First-principles data

compound	space group	observed	theory	result
D03 copper(I) antimonide	-	-	DFT (LDA)	average DOS within approximately ±0.2 eV of the Fermi level 0.314 states/eV per atom; ⟨vF⟩ 6.642 10⁵ m/s
AlB2-type zirconium boride	P6/mmm	C33 436 GPa (single crystal, 300 K, rectangular parallelepiped resonance), C44 247.5 GPa (single crystal, 300 K), Poisson's ratio 0.11 (polycrystal), Debye temperature 585 K	DFT (LDA)	elastic constant C33 470.9 GPa; elastic constant C44 275.7 GPa; isotropic Poisson ratio (VRH) 0.136; polycrystalline longitudinal sound velocity 9.710 km/s; polycrystalline transverse sound velocity 6.301 km/s; θD from the mean sound velocity 958.3 K